Simulation summary

compound & symmetry & system & theory & remark & calculated energy gap [eV] & experiment \\
\hline
CaAuLi & Cm, monoclinic & - & hybrid DFT (HSE06) & - & 0.0 & CaAuLi (Pnma): band gap 0 eV (metallic, no gap) \\
BaSrCu$_{2}$S$_{2}$F$_{2}$ & P4mm, tetragonal & - & hybrid DFT (HSE06) & - & 2.9 & - \\
Ca3SeC3 & P-6m2 & - & DFT-PBEsol & - & 1.1 & - \\
SrZn$_{2}$GaSi & I4mm, tetragonal & - & HISS & - & 0.0 & - \\
CsRbAuCl & R3m, rhombohedral & - & r²SCAN+D4 & - & 3.2 & - \\
zinc-blende cadmium(II) telluride & - & - & LDA (VWN) & - & 0.4 & band gap 1.49 eV (300 K) \\
Pd$_{4}$Si & Cmmm, orthorhombic & - & HSE03 & - & 0.0 & - \\
BaCuGa & P$\bar{6}$m2, hexagonal & - & HISS & - & 0.0 & - \\
ZrCo$_{3}$B & Pm$\bar{3}$m, cubic & - & PBEsol+SOC & - & 0.0 & - \\
zirconium(IV) sulfide (ZrS$_{2}$) & C2/m, monoclinic & - & DFT (LDA) & - & 0.6 & ZrS2 (1T, P-3m1): band gap 1.68 eV \\
MgSc2Co2 & Immm & at 1.5 GPa & hybrid DFT (HSE06) & - & 0.0 & - \\
Ca$_{2}$ZnO$_{3}$ & Immm, orthorhombic & - & hybrid DFT (HSE06) & - & 4.4 & - \\
Na$_{2}$AgCuSe$_{2}$ & P$\bar{6}$m2, hexagonal & - & hybrid DFT (HSE06) & - & 0.6 & - \\
NaIrF$_{6}$ & R$\bar{3}$, rhombohedral & [1$\bar{1}$00] axis strained uniaxially by +3% & DFT (r2SCAN) & doubtful: the cells may be in different spin or electronic states, so their differences needn't come from the stated change & 0.3 & - \\
SbNS$_{2}$Cl$_{6}$ & Immm, orthorhombic & pressure: 2 GPa & mTASK & - & 2.6 & - \\
SnPtTe$_{4}$ & P2/m, monoclinic & - & HSE03 & - & 0.0 & - \\